[PBEsol] orthorhombic Mg₂ZnS₂Se (Cmc2₁), (100) surface plane, thickness t = 11.9 Å: ionization energy = 6.0 eV
[vdW-DF2] orthorhombic SnO₂ (Pnma), (001) surface plane, thickness t = 16.9 Å: ionization energy = 8.2 eV [observed: SnO2 (rutile, P42/mnm): ionisation energy 8.5 eV]
[r2SCAN] Cu2HgSiSe2Te2 (Fmm2), (110) surface, 5.9 Å film: ionization energy = 5.3 eV
[PBEsol] Pb4GeTe5 (I4), (110) surface, 14.2 Å film: ionization energy = 4.5 eV
[HSE06] tetragonal ordered Cd₀.₂Zn₀.₈O (I-4), (100) surface plane, thickness t = 3.7 Å: ionization energy = 7.0 eV
[r2SCAN] orthorhombic LaCuS₂ (Pnma), (100) surface plane, thickness t = 14.3 Å: ionization energy = 5.1 eV
[r2SCAN+SOC] orthorhombic LiLaGe₂ (Pnma), (001) surface plane, thickness t = 5.4 Å: ionization energy = 3.3 eV
[HSE06] tetragonal VSiSb (P4/nmm), (100) surface plane, thickness t = 3.5 Å: ionization energy = 4.5 eV
[HISS+SOC] monoclinic Cs₂Zn₂STe₂ (C2/m), (110) surface plane, thickness t = 8.2 Å: ionization energy = 4.4 eV
[PBEsol] tetragonal ScAgTe₂ (P-42₁m), (101) surface plane, thickness t = 15.1 Å: ionization energy = 5.1 eV
[rev-vdW-DF2] ZnRe2O8 (P-3m1), sheet, 2 layers: ionization energy = 9.0 eV
[HSE06] K2MnCl4Br2 (I4/mmm), (101) surface, 5.7 Å film: ionization energy = 7.3 eV
[vdW-DF] orthorhombic YBO₂Se (Cmc2₁), (100) surface plane, thickness t = 11.2 Å: ionization energy = 5.2 eV
[mTASK] rhombohedral ZnAlPS (R3m), (11-20) surface plane, thickness t = 17.2 Å: ionization energy = 6.1 eV
[PBEsol+D3(BJ)] ordered Hg₀.₅Zn₀.₅Se, film with its surfaces parallel to the (100) planes, ~11 Å thick ({10-10} of the parent hexagonal lattice), outermost Se replaced by S: ionization energy = 5.5 eV
[vdW-DF3-opt2] PbCd4Te5 (Imm2), (100) surface, 9.2 Å film: ionization energy = 5.2 eV
[HSE06] rhombohedral CaBi₂O₄ (R-3m), two-dimensional structure, thickness 1 layer: ionization energy = 5.0 eV
[N12] monoclinic Cu₂CdIn₂Se₅ (Cm), (010) surface plane, thickness t = 8.3 Å: ionization energy = 4.8 eV
[HSE06] rhombohedral CsLaSTe (R3m), (11-20) surface plane, thickness t = 8.9 Å: ionization energy = 4.5 eV
[HSE03] rhombohedral CdInPS (R3m), (11-20) surface plane, thickness t = 4.1 Å: ionization energy = 6.1 eV
[PBEsol] InGaAsSb (P2221), (110) surface, 13.0 Å film: ionization energy = 4.7 eV
[HSE06] cubic NiSeS (P2₁3), (001) surface plane, thickness t = 8.5 Å: ionization energy = 5.2 eV
[HSE06] tetragonal ordered Sc₀.₂₅In₀.₅Al₀.₂₅N (I-4), (100) surface plane, thickness t = 12.0 Å: ionization energy = 5.7 eV
[r2SCAN] monoclinic LaY₃S₆ (P2₁/m), (010) surface plane, thickness t = 7.9 Å: ionization energy = 5.8 eV